Simulation summary

LiMoOsAl(110) (space group No. 216), 4.3 Å thick film by vdW-DF-cx (remark: doubtful: it includes the strain energy of another functional's geometry) → surface energy 2.50 J/m²
Sr₃SiO₅ (space group No. 130), Mg substitutional on Sr (MgSr) (6-fold site), 1 out of 12 by HSE → lattice constant a 7.092 Å, lattice constant c 10.50 Å, mean distance from the doped site to its 6 nearest neighbours 2.429 Å, change in volume per atom -0.698 %
IrRh₃(100) (space group No. 139), 3.8 Å thick film by r²SCAN → mean distance to the nearest neighbour 2.536 Å, distance between the film's outermost nuclei 2.186 Å, shortest distance between two atoms 2.512 Å
chalcopyrite CuAlSe₂, Ni substitutional on Al (NiAl), 1 out of 10 by LDA (remark: doubtful: the moment doesn't fit the electron count, so bands are partly filled on this k-mesh) → computed widest gap near the Fermi level 0.844 eV, computed gap between filled and empty levels 0.000 eV [experiment: undoped CuAlSe2 (I-42d): band gap 2.7 eV]
AuCu₅ (space group No. 189), neutral Cu vacancy (VCu) (next to 3 Au and 9 Cu), cell size N_atoms = 36 by GGA-PBEsol → density of states within about 0.4 eV of the Fermi level 0.303 states/eV per atom
In₂Al₄As₃Sb₃ (space group No. 156), Bi substitutional on Sb (BiSb) (site 3 of 3), 1 out of 12 by MACE-MPA-0+D3(BJ) (machine-learned potential) → substitution energy 0.52 eV
WVS₃Se (space group No. 156), neutral vanadium vacancy (Vac_V) (next to 3 S and 3 Se), cell size N_atoms = 36 by vdW-DF → largest spin moment on one atom 0.846 μB
RuZn2Si, (10-10) film, about 10 Å thick (on the ordered crystal's own axes), with Fe for the outermost Ru by BEEF-vdW → net magnetic moment 0.13 μB per atom
Cu₉Al₂In (space group No. 71) by LDA → density of states within about 0.4 eV of the Fermi level 0.261 states/eV per atom
In₂Te(010) (space group No. 63), 6.5 Å thick film by r²SCAN → work function 4.54 eV
PbClBr (space group No. 62) by GGA-PBEsol → formation energy -1.14 eV per atom
Ca2Ni3O8 (space group C2/m), (110) surface, 5.0 Å film by HSE → mean distance to the nearest neighbour 1.855 Å, distance between the film's outermost nuclei 3.639 Å, shortest distance between two atoms 1.707 Å
Ti₂NbIn(001) (space group No. 63), 4.7 Å thick film by GGA-PBEsol → computed band gap 0.00 eV
In₄P₃Sb (space group No. 1), neutral In vacancy (VIn) (site 1 of 4), cell size N_atoms = 32 by mBEEF → net spin moment of the cell 0.998 μB, largest spin moment on one atom 0.215 μB
Rb₂Li₄SbBi (space group No. 25) by DSH → computed widest gap near the Fermi level 1.430 eV, computed gap between filled and empty levels 1.430 eV
In₅Ga₂AlN₈ (space group No. 156), Zn substitutional on In (ZnIn) (site 1 of 5), 1 out of 20 by HSE (remark: doubtful: a missing or small moment may come from starting with too little spin, or none) → computed gap between filled and empty levels 0.000 eV
Mg2Si (space group Fm-3m), (111) surface, 7.3 Å film by r2SCAN+rVV10 → surface energy 0.78 J/m²
InAl₄Sb₅ (space group No. 44) by LDA → volume 29.2 Å³ per atom
Pd7InSb2As2 (space group C2/m) by r2SCAN+D3(BJ) → density of states within about 0.4 eV of the Fermi level 0.328 states/eV per atom
Ca₃SiO (space group No. 74), C substitutional on Si (CSi), 1 out of 6 by r2SCAN+D3(BJ) → computed widest gap near the Fermi level 0.789 eV, computed gap between filled and empty levels 0.789 eV [experiment: undoped Ca3SiO (Imma): band gap 0.87 eV (powder, diffuse reflectance)]
SiC₂N₄ (space group No. 224), Li substitutional on C (LiC), 1 out of 16 by GGA-PBEsol → substitution energy 4.93 eV
MgZrGa2 (space group P4/mmm) by r²SCAN → lattice constant a 4.221 Å, lattice constant c 4.000 Å
ReSeTe(001) (space group No. 216), 5.1 Å thick film by HSE03+SOC → computed band gap 0.00 eV
Cu2InSe2S (space group Cc) by GGA-PBEsol → bulk modulus 73 GPa
MgB4 (space group Pnma), Li substituting for B (5-fold site), 1 in 32 by HSE → computed widest gap near the Fermi level 0.232 eV, computed gap between filled and empty levels 0.000 eV
A15 Nb₃Rh, Cu substitutional on Rh (CuRh), 1 out of 8 by r²SCAN → density of states within about 0.4 eV of the Fermi level 0.853 states/eV per atom
Sc₃Pd₂Cu (space group No. 123) by GGA-PBEsol → density of states within about 0.4 eV of the Fermi level 0.727 states/eV per atom
KAgSe (space group P4/nmm), Pb substituting for Ag, 1 in 8 by SOGGA → substitution energy 1.13 eV
Na₂LiIrCl₆ (space group No. 146), Cd substitutional on Na (CdNa) (site 1 of 2), 1 out of 8 by HSE → computed widest gap near the Fermi level 2.002 eV, computed gap between filled and empty levels 1.103 eV, net spin moment of the cell 1 μB, largest spin moment on one atom 0.434 μB
AgCu₂TiS₄ (space group No. 121), Br substitutional on S (BrS), 1 out of 16 by r2SCAN-L (remark: doubtful: it includes the strain energy of another functional's geometry) → substitution energy -0.67 eV
AsP, Ge substitutional on As (GeAs) in a sheet, Ge doping level: 25% by SOGGA (remark: doubtful) → net spin moment of the cell 0.440 μB, largest spin moment on one atom 0.106 μB
4H-Ag by TASK (remark: doubtful) → density of states within about 0.4 eV of the Fermi level 0.263 states/eV per atom